Calculated properties

Compound; Symmetry; Case; observed; Method; Remark; Result
Fe2S3; R-3, #148; -; -; LDA; -; calculated band gap 0.00 eV
Cu2MnCl4; I-4; -; -; PET-OMat-S (machine-learned potential); -; energy of formation -0.85 eV per atom
LaTaO4; Pbca, #61; -2.4% biaxial strain parallel to (001); unstrained LaTaO4 (Pbca): volume 13.66 Å³/atom (diffraction); PET-OMAD-S (machine-learned potential); -; volume 13.9 Å³ per atom
W3PtS6Se2; P3m1; on the lattice of Zr3PtS6Se2; -; r²SCAN+rVV10; -; density of states within about 0.4 eV of the Fermi level 0.541 states/eV per atom
BaSeCl; C2/m, #12; -; -; HSE06; -; calculated band gap 2.88 eV
Mn3Hg3S4Te2; P3m1; -; -; r2SCAN; -; net moment 1.25 μB per atom
Ge2Bi2S5; -; atomically thin sheet; -; HSE06; -; mean electron mass 0.16 electron masses
C6H4S4; P2_1/c, #14; -; -; rVV10; -; calculated smallest direct gap 1.228 eV
Pb4GeSe3Te2; R-3m, #166; with the lattice vectors of Pb4SnSe3Te2; -; mBEEF; -; calculated smallest direct gap 0.659 eV
CN; Pnnm, #58; at a pressure of 16 GPa; -; PBEsol; -; volume 5.9 Å³ per atom
Y3TaCo8; R3m, #160; -; -; PBEsol; -; "density of states within about 0.4 eV of the Fermi level 1.265 states/eV per atom; spin polarisation near the Fermi level -36.39 %; largest spin moment on one atom 0.858 μB"
LiKSO4; I-4, #82; -; LiKSO4 (P63): volume 14.12 Å³/atom (diffraction); PBEsol+D3(BJ); -; volume 15.2 Å³ per atom
perovskite-type Mn4C; Pm-3m; +2.4% uniaxial strain along [001]; -; r2SCAN; doubtful; "energy relative to the unstrained cell 0.461 meV/atom; uniaxial stress, positive in tension 0.361 GPa"
Au3Mg4; I4/mmm, #139; +2.4% biaxial strain parallel to (110); -; PET-OMat-S (machine-learned potential); -; volume 19.6 Å³ per atom
Tl4CdHgSi2S8; P-42m, #111; -; -; MVS; -; "onset of strong absorption (10 per μm) 2.484 eV; reflectance at 589 nm 25.33 %; refractive index at 589 nm 3.026; refractive index at 193 nm 1.931; extinction coefficient at 193 nm 1.907"
ordered Zr0.5Ti0.5Se3; P-1, #2; with the lattice vectors of ZrTiTe6; -; HSE06+D3(BJ); -; calculated band gap 1.22 eV